First-principles data

DFT-PBE gives ScCu2GaO4 (#164) (+3% biaxial strain in the (0001) plane, other dimensions held) (remark: without LO-TO splitting) a highest optical phonon frequency at Γ of 677 cm-1.
PET-OMat-S (machine-learned potential) gives antifluorite Na2S (-0.8% biaxial strain in the (001) plane) (remark: without LO-TO splitting) a highest optical phonon frequency at Γ of 199 cm-1.
Experimentally, Mg2Sn (Fm-3m) has a highest zone-centre phonon of 221 cm⁻¹ (antifluorite, ceramic, 300 K, Raman spectroscopy). LAK gives cubic Mg2Sn (remark: without LO-TO splitting) a highest optical phonon frequency at Γ of 208 cm-1.
PET-OMat-S (machine-learned potential) predicts that Zr3Mn (#123) (remark: without LO-TO splitting) has a highest optical phonon frequency at Γ of 200 cm-1.
DFT-r2SCAN predicts that Ga6PAs2Sb3 (#156) (remark: without LO-TO splitting) has a highest optical phonon frequency at Γ of 349 cm-1.
SevenNet-l3i5 (machine-learned potential) predicts that Ga4P2AsSb (#25) (remark: without LO-TO splitting) has a highest optical phonon frequency at Γ of 315 cm-1.
SevenNet-l3i5 (machine-learned potential) gives Zn2SeTe (#156) (+2% uniaxial strain along [0001]) (remark: without LO-TO splitting) a highest optical phonon frequency at Γ of 185 cm-1.
PET-OMAD-S (machine-learned potential) gives ScBiO2Te (#107) (-2% biaxial strain in the (110) plane) (remark: without LO-TO splitting) a highest optical phonon frequency at Γ of 496 cm-1.
When unstrained WS2 (P63/mmc) is measured, the highest zone-centre phonon is 438.3 cm⁻¹ (powder, 300 K, infrared reflectance). PBE+D3(BJ) predicts that WS2 (P63/mmc) (-0.75% uniaxial strain along [1-100]) (remark: without LO-TO splitting) has a highest optical phonon frequency at Γ of 440 cm-1.
MACE-MPA-0 (machine-learned potential) gives Co2AgAl (#187) (remark: without LO-TO splitting) a highest optical phonon frequency at Γ of 286 cm-1.
SevenNet-0 (machine-learned potential) predicts that nickeline (NiAs) (P63/mmc) (remark: without LO-TO splitting) has a highest optical phonon frequency at Γ of 199 cm-1.
PBE+D3(BJ) gives NbWSe4 (#187) (-3.6% biaxial strain in the (0001) plane, other dimensions held) (remark: without LO-TO splitting) a highest optical phonon frequency at Γ of 334 cm-1.
As measured, BaTiO3 (Amm2) has a highest zone-centre phonon of 532 cm⁻¹ (Raman scattering). DFT-PBEsol predicts that orthorhombic BaTiO3 (remark: without LO-TO splitting) has a highest optical phonon frequency at Γ of 520 cm-1.
AM05 gives MgSiP2 (#156) (on the lattice of MgSiAs2) (remark: without LO-TO splitting) a highest optical phonon frequency at Γ of 496 cm-1.
DFT-PBE predicts that SnSiO4 (#65) (remark: without LO-TO splitting) has a highest optical phonon frequency at Γ of 802 cm-1.
DFT-r2SCAN predicts that δ-AuSn (P63/mmc) (-1% uniaxial strain along [11-20]) (remark: without LO-TO splitting) has a highest optical phonon frequency at Γ of 155 cm-1.
r2SCAN+rVV10 predicts that HfSeS (#164) (+3% biaxial strain in the (0001) plane, other dimensions held) (remark: without LO-TO splitting) has a highest optical phonon frequency at Γ of 305 cm-1.
DFT (LDA) predicts that GeS2 (Ibam) (on the lattice of SiS2) (remark: doubtful: it relaxed to a cell whose proportions differ from the given one's by over 8%; without LO-TO splitting) has a highest optical phonon frequency at Γ of 458 cm-1.
SevenNet-l3i5 (machine-learned potential) predicts that CaLaSn2O6 (#155) (remark: without LO-TO splitting) has a highest optical phonon frequency at Γ of 427 cm-1.
MACE-MPA-0+D3(BJ) (machine-learned potential) predicts that Au2HgSiTe4 (#121) (remark: without LO-TO splitting) has a highest optical phonon frequency at Γ of 295 cm-1.
DFT-PBEsol predicts that TaNbN2 (Imm2) (remark: without LO-TO splitting) has a highest optical phonon frequency at Γ of 595 cm-1.
PET-MAD-S 1.6 (machine-learned potential) predicts that Nb2GeSn (P-6m2) (remark: without LO-TO splitting) has a highest optical phonon frequency at Γ of 308 cm-1.
PET-MAD-S 1.6 (machine-learned potential) predicts that Sn2HfSiO8 (R3m) (remark: without LO-TO splitting) has a highest optical phonon frequency at Γ of 1093 cm-1.
AM05 gives a two-dimensional (2D) nanosheet of GaSe (+2.4% biaxial strain in its plane) (remark: without LO-TO splitting) a highest optical phonon frequency at Γ of 295 cm-1.
When LiOH (P4/nmm) is measured, the highest zone-centre phonon is 3678 cm⁻¹ (powder, infrared absorption). DFT-PBEsol gives LiOH (R3m) (remark: without LO-TO splitting) a highest optical phonon frequency at Γ of 3528 cm-1.
MACE-MPA-0 (machine-learned potential) gives Nb12Pt2AgAl (#10) (remark: without LO-TO splitting) a highest optical phonon frequency at Γ of 252 cm-1.
MACE-MPA-0 (machine-learned potential) predicts that famatinite-type Ga3AlAs4 (+1% uniaxial strain along [100]) (remark: without LO-TO splitting) has a highest optical phonon frequency at Γ of 328 cm-1.
DFT-PBE predicts that SrCaO2 (#166) (at 4 GPa) (remark: without LO-TO splitting) has a highest optical phonon frequency at Γ of 455 cm-1.
DFT-PBEsol gives InCu7O4 (#12) (remark: without LO-TO splitting) a highest optical phonon frequency at Γ of 655 cm-1.
In the lab, KMgF3 (Pm-3m) shows a highest zone-centre phonon of 456.7 cm⁻¹ (single crystal, infrared reflectivity at room temperature). PBEsol+D3(BJ) gives cubic perovskite KMgF3 (Pm-3m) (remark: without LO-TO splitting) a highest optical phonon frequency at Γ of 494 cm-1.
PET-OMat-S+D3(BJ) (machine-learned potential) gives Janus SnSSe (P3m1) (remark: without LO-TO splitting) a highest optical phonon frequency at Γ of 308 cm-1.
Experimentally, unstrained PbTe (Fm-3m) has a highest zone-centre phonon of 31.7 cm⁻¹ (a transverse optical mode, at 300 K). DFT (LDA) predicts that rock-salt PbTe (Fm-3m) (+1.6% biaxial strain in the (111) plane) (remark: without LO-TO splitting) has a highest optical phonon frequency at Γ of 49 cm-1.